Calculated properties

Formula, Space group, lab value, Functional, Mean atomic volume [Å³ per atom]
AgAlO2, Pna21, volume = 12.73 Å³/atom (diffraction), GGA-PBEsol, 12.6